Simulation summary

K2Ce2MnSe6 [C2/m] | r²SCAN+rVV10 | formation energy -1.58 eV per atom
intermetallic Sr3Rh3Zn [Cmcm, #63] | DFT (r2SCAN) | states at the Fermi level per eV per atom of its element (Sr 4d) 0.14 | states at the Fermi level per eV per atom of its element (Rh 4d) 0.73 | states at the Fermi level per eV per atom of its element (Zn 3d) 0.021
CaLa2NSi [P4/mmm, #123] | DFT (r2SCAN) | interband ε2 (3 eV) 12 | interband ε2 (5 eV) 8.2
RbCrMo2O8 (rubidium chromium molybdenum oxide) [P-3, #147] | r²SCAN+U | effective density of valence states at 300 K 4.7e+20 per cm³ | distance to the next valence band of its spin 0.04 eV | distance to the valence top of the other spin 1.06 eV
KCaBiCl6 [P-31c] | r²SCAN+rVV10 | band centre from the valence band top (filled shells, Cl 3p) -1.42 eV
BaSe2Te [Pm, #6] | r²SCAN+rVV10 | density 5.60 g/cm³
Ag2Br6GeSn [R3, #146] | r²SCAN+rVV10 | mean electron effective mass 0.85 electron masses
C6Cd2N6Os [P-31m, #162] | hybrid DFT (HSE06) | calculated band gap 3.73 eV
intermetallic Sr4PtAg [C2/c, #15] | DFT (r2SCAN) | states at the Fermi level 0.61 per eV per atom
RbCmPo2 [R-3m] | r²SCAN+rVV10 | volume 40.5 Å³ per atom
Sr2Mg17 [R-3m] | DFT (r2SCAN) | reflectance (450 nm) 83 % | reflectance (550 nm) 83 % | reflectance (633 nm) 82 % | reflectance (650 nm) 81 %
Ca7FNbO17Si4 [Pc, #7] | DFT (r2SCAN) | volume 13.1 Å³ per atom [expt.: volume = 13.07 Å³/atom (diffraction)]
batisite (BaNa2O14Si4Ti2) [Ima2, #46] | DFT (r2SCAN) | mean electron effective mass 18.00 electron masses
Sr4Se3 [R-3m] | r²SCAN+rVV10 | elastic constant (C11) 62.7 GPa | elastic constant (C12) 21.0 GPa | elastic constant (C13) 20.2 GPa | elastic constant (C33) 65.7 GPa | elastic constant (C44) 16.4 GPa | elastic constant (C14) -0.4 GPa
V5RuGa2 [P-4m2] | DFT (r2SCAN) | colour CIELAB (L*) 82 | colour CIELAB (a*) 0.00 | colour CIELAB (b*) 0.00 | colour CIELAB (C*) 0.00
Sc2Mg2CuAu2Zn [P-4m2] | DFT (r2SCAN) | interband ε2 (3 eV) 9.2 | interband ε2 (5 eV) 7.7
Ti3CrIn2C2 (titanium chromium indium carbide) [P3m1, #156] | DFT (r2SCAN) | site moments (Cr) 2.01 μB
TlIrF6 (thallium iridium fluoride) [R-3, #148] | DFT (r2SCAN) | electrons per atom (filled shells, Tl 6s) 1.9 | band centre from the valence band top (filled shells, Tl 6s) -2.32 eV | electrons per atom (filled shells, Tl 6p) 0.3 | band centre from the valence band top (filled shells, Tl 6p) -4.50 eV | electrons per atom (filled shells, Ir 5d) 6.1 | band centre from the valence band top (filled shells, Ir 5d) -4.79 eV
intermetallic SrCaAuBi [F-43m, #216] | r²SCAN+rVV10 shifted to the HSE06 gap | refractive index at long wavelengths 5.55 | electronic permittivity 30.8 | refractive index at 589 nm 3.56 | onset of direct absorption at 1 per μm 0.60 eV | calculated onset above band gap 0.17 eV | onset of direct absorption at 10 per μm 0.81 eV
Pd3Se6Te2 [R-3, #148] | DFT (r2SCAN) | wavelength (dip in reflectance) 460 nm | reflectance (dip in reflectance) 39 %
Ta6Mo5Si (tantalum molybdenum silicide) [Immm, #71] | DFT (r2SCAN) | resistivity times mean free path along worst axis 17.6 ×10⁻¹⁶ Ω m²
BaCdPSbSr [Cmc2_1, #36] | r²SCAN+rVV10 | electrons per atom (filled shells, Sb 5p) 4.8 | band centre from the valence band top (filled shells, Sb 5p) -1.55 eV | electrons per atom (filled shells, P 3p) 4.8 | band centre from the valence band top (filled shells, P 3p) -1.81 eV
At2Te [P1, #1] | r²SCAN+rVV10 | calculated least direct gap 1.57 eV | calculated band gap with spin-orbit coupling 0.95 eV | calculated least direct gap with spin-orbit coupling 1.18 eV
Sr2Pd3As3 (strontium palladium arsenide) [Immm, #71] | DFT (r2SCAN) (remark: metallic, and in good metals electrons carry most of the heat) | bulk over shear modulus 2.26 | longitudinal sound speed 4.35 km/s | transverse sound speed 2.30 km/s | mean sound speed 2.57 km/s | Debye temperature 276 K | minimum lattice thermal conductivity 0.65 W/(m K)